Computed values

| Formula | Symmetry | System | Theory | Result | experimental value |
|---|---|---|---|---|---|
| ordered Mg0.75Zn0.25O | #221 | +1% strain applied along the [110] axis | DFT-PBE | density 4.282 g/cm³; mean distance to the nearest neighbour 2.128 Å; shortest distance from Zn to its first shell of neighbours 2.128 Å; longest distance from Zn to its first shell of neighbours 2.147 Å; mean transverse strain -0.215 % | - |
| HfSiO4 | #5 | at 4 GPa | DFT-PBEsol | volume 13.8 Å³ per atom | HfSiO4 (I41/amd) at ambient pressure: volume 10.73 Å³/atom (diffraction) |